According to PBEsol+DMFT, Ti4SnBiN2 (space group P-6m2) has a maximum long-time d-shell magnetic moment in the paramagnetic phase of 0.129 μB and a largest equal-time local magnetic moment of any d shell of 1.574 μB.
At the HSE06 hybrid DFT level, MgV2O4 (space group I4_1/amd) (remark: not the ground state) shows a mean density of states in a window of roughly ±0.4 eV centred on E_F of 0.015 states/eV per atom and a highest spin magnetic moment among all atomic sites of 1.677 μB. Experimentally, it has an ordered moment of 0.7 μB (for V, neutron diffraction).
At the GGA-PBEsol level, La2Sc (space group R32) shows a volume of 31 Å³ per atom.
According to DFT-LDA, a freestanding sheet of InGaSe3 (space group P2_1/m) (layer number N = 1) (remark: doubtful: it includes the strain energy of another functional's geometry) has a formation energy from the elements of -0.3 eV per atom.
According to HSE06 hybrid DFT, a freestanding sheet of MnGeCl4 (space group C2/m) (2-layer-thick film) has a calculated energy gap of 4.0 eV.
At the AM05 level, an indium dopant on a gallium site (10-fold site) in YRuGa3 (space group Pm-3m) (1 in every 18 substituted) (remark: doubtful: it includes the strain energy of another functional's geometry) shows a substitution energy E_sub of 0.7 eV.
At the BEEF-vdW level, a (101)-oriented surface of V2MoAu (space group P4/nmm) (film 9.0 angstroms in thickness) shows a work function Φ of 4.4 eV.
According to r2SCAN meta-GGA, ordered BeSn0.5Si0.5Sb0.5As1.5 (space group P1) has an average bond length from Sb to its 4 closest atoms of 2.550 Å.